Computed values

r2SCAN gives tantalum(III) nitride (TaN) (space group P6₃mc, hexagonal) a second-order elastic constant C33 of 550.1 GPa, a second-order elastic constant C44 of 57.03 GPa, a ν (Hill average) of 0.364, a longitudinal sound velocity v_l (polycrystalline) of 5.445 km/s, a transverse sound velocity v_t of the polycrystalline aggregate of 2.515 km/s and a Debye characteristic temperature from elastic data of 358.7 K.

PBEsol gives LaH2F (space group P6/mmm) a second-order elastic constant C33 of 241.2 GPa and a second-order elastic constant C44 of 3.87 GPa.

PBE gives CsSnClBr₂ (space group P4/mmm, tetragonal) a second-order elastic constant C33 of 47.73 GPa and a second-order elastic constant C44 of 5.77 GPa.

PBEsol predicts that MgZnO₂ (space group P-4m2, tetragonal) has a second-order elastic constant C33 of 148.3 GPa, a second-order elastic constant C44 of 70.48 GPa, a ν (Hill average) of 0.356, a longitudinal sound velocity v_l (polycrystalline) of 6.661 km/s, a transverse sound velocity v_t of the polycrystalline aggregate of 3.152 km/s and a Debye characteristic temperature from elastic data of 463.2 K.

r2SCAN gives wurtzite cadmium monosulfide a second-order elastic constant C33 of 92.68 GPa, a second-order elastic constant C44 of 14.76 GPa, a ν (Hill average) of 0.372, a longitudinal sound velocity v_l (polycrystalline) of 4.190 km/s, a transverse sound velocity v_t of the polycrystalline aggregate of 1.890 km/s and a Debye characteristic temperature from elastic data of 215.9 K. Experimentally, it has a C33 of 93.97 GPa (quoted from Bolef et al.), a C44 of 14.87 GPa (hexagonal, single crystal, 298 K), a Poisson's ratio of 0.38 (hexagonal, 293 K, polycrystal average from single-crystal data), a longitudinal speed of sound of 4.25 km/s (single crystal, low temperature, resonant Brillouin scattering), a transverse speed of sound of 1800 m/s, or 1.8 km/s (hexagonal, point group 6mm, single crystal, shear mode) and a Debye temperature of 219 K (wurtzite, 0 K).

PBE predicts that Mg₂ZrSnO₆ (space group P4/mmm, tetragonal) has a second-order elastic constant C33 of 301.4 GPa and a second-order elastic constant C44 of 48.66 GPa.

PBEsol predicts that lanthanum mononitride (LaN) (space group P6₃mc, hexagonal) (on the lattice of AcN) has a second-order elastic constant C33 of 64.73 GPa, a second-order elastic constant C44 of 37.17 GPa, a ν (Hill average) of 0.309, a longitudinal sound velocity v_l (polycrystalline) of 4.100 km/s, a transverse sound velocity v_t of the polycrystalline aggregate of 2.157 km/s and a Debye characteristic temperature from elastic data of 248.1 K. Experiment gives unstrained LaN (B1, Fm-3m) a Debye temperature of 300 K (calorimetric, computed per mole of metal atoms, not per mole of all atoms, low-temperature specific heat).

PBEsol gives AgYS2 (space group R-3m) a second-order elastic constant C33 of 86.89 GPa, a second-order elastic constant C44 of 6.92 GPa and a ν (Hill average) of 0.393.

PBEsol gives NaLiS (space group P6₃/mmc, hexagonal) a second-order elastic constant C33 of 31.16 GPa, a second-order elastic constant C44 of 25.29 GPa, a ν (Hill average) of 0.222, a longitudinal sound velocity v_l (polycrystalline) of 5.705 km/s, a transverse sound velocity v_t of the polycrystalline aggregate of 3.411 km/s and a Debye characteristic temperature from elastic data of 433.1 K.

revPBE+D3 predicts that MgBr2 (space group R-3m) has a second-order elastic constant C33 of 35.51 GPa, a second-order elastic constant C44 of 9.63 GPa and a ν (Hill average) of 0.253.

r²SCAN+D3(BJ) predicts that CdZnTe2 (space group P3m1) has a second-order elastic constant C33 of 91.30 GPa, a second-order elastic constant C44 of 15.09 GPa, a ν (Hill average) of 0.324, a longitudinal sound velocity v_l (polycrystalline) of 3.481 km/s, a transverse sound velocity v_t of the polycrystalline aggregate of 1.774 km/s and a Debye characteristic temperature from elastic data of 188.4 K.

PBE predicts that SnPb₅Si₂ (space group P3m1, trigonal) has a second-order elastic constant C33 of 59.04 GPa and a second-order elastic constant C44 of 11.17 GPa.

PBEsol predicts that GaAl₂Sb₃ (space group I-4m2, tetragonal) has a second-order elastic constant C33 of 80.34 GPa and a second-order elastic constant C44 of 37.37 GPa.

GFN1-xTB (tight binding) predicts that WZrS₄ (space group P-6m2, hexagonal) (remark: doubtful: it relaxed to a cell whose proportions differ from the given one's by over 8%) has a second-order elastic constant C33 of 78.62 GPa and a second-order elastic constant C44 of 9.01 GPa.

LDA predicts that HfN (space group P63/mmc) has a second-order elastic constant C33 of 613.5 GPa, a second-order elastic constant C44 of 159.4 GPa, a ν (Hill average) of 0.239, a longitudinal sound velocity v_l (polycrystalline) of 6.239 km/s, a transverse sound velocity v_t of the polycrystalline aggregate of 3.654 km/s and a Debye characteristic temperature from elastic data of 540.3 K. Experimentally, HfN (B1, Fm-3m) has a Debye temperature of 421 K (calorimetric, computed per mole of metal atoms only, low-temperature specific heat). Experimentally, HfN (cubic, Fm-3m) has a Poisson's ratio of 0.25.

PBE gives ZrWTe₈ (space group P422, tetragonal) a second-order elastic constant C33 of 75.42 GPa and a second-order elastic constant C44 of 11.89 GPa.

PBE predicts that LiBiTe2 (space group R-3m) has a second-order elastic constant C33 of 44.80 GPa, a second-order elastic constant C44 of 16.08 GPa, a ν (Hill average) of 0.256, a longitudinal sound velocity v_l (polycrystalline) of 2.864 km/s, a transverse sound velocity v_t of the polycrystalline aggregate of 1.641 km/s and a Debye characteristic temperature from elastic data of 174.7 K.

PBEsol gives CdHgS₂ (space group P-4m2, tetragonal) a second-order elastic constant C33 of 72.02 GPa, a second-order elastic constant C44 of 24.83 GPa, a ν (Hill average) of 0.375, a longitudinal sound velocity v_l (polycrystalline) of 3.652 km/s, a transverse sound velocity v_t of the polycrystalline aggregate of 1.633 km/s and a Debye characteristic temperature from elastic data of 187.2 K.

LDA gives Ga₄TeSe₃ (space group P3m1, trigonal) a second-order elastic constant C33 of 34.41 GPa and a second-order elastic constant C44 of 7.92 GPa.

PBE gives elemental sulfur (S) (space group P3₁21, trigonal) a second-order elastic constant C33 of 90.90 GPa, a second-order elastic constant C44 of 0.71 GPa and a ν (Hill average) of 0.253. In experiments on S (amorphous, glassy), the Poisson's ratio is 0.379 (273 K).

PBEsol gives In₂AlP₂As (space group I-4m2, tetragonal) (on the lattice of In2GaP2As) a second-order elastic constant C33 of 96.83 GPa, a second-order elastic constant C44 of 43.27 GPa, a ν (Hill average) of 0.293, a longitudinal sound velocity v_l (polycrystalline) of 5.054 km/s, a transverse sound velocity v_t of the polycrystalline aggregate of 2.735 km/s and a Debye characteristic temperature from elastic data of 313.3 K.

PBE predicts that CuAlSiSe₄ (space group I-4, tetragonal) has a second-order elastic constant C33 of 65.35 GPa and a second-order elastic constant C44 of 34.35 GPa.

PBE gives beta-trisilicon tetranitride (started as P63) a second-order elastic constant C33 of 523.1 GPa, a second-order elastic constant C44 of 100.2 GPa and a total-energy difference E − E_P63/m of -0.02 meV per atom. As measured, it has a C33 of 600 GPa (β) and a C44 of 108 GPa (β, single crystal).

LDA gives hexagonal zinc monoselenide a second-order elastic constant C33 of 135.8 GPa and a second-order elastic constant C44 of 25.44 GPa.